DFT results

[r²SCAN] BiTe [P-3m1]: E_f = -0.2 eV/atom; vs expt.: formation enthalpy -34 kJ/mol, or -0.1762 eV/atom (298 K, EMF of concentration cells)
[PBE] Ba2BiInS5 [Cmc21]: magnetic moment = 0.0 μB per atom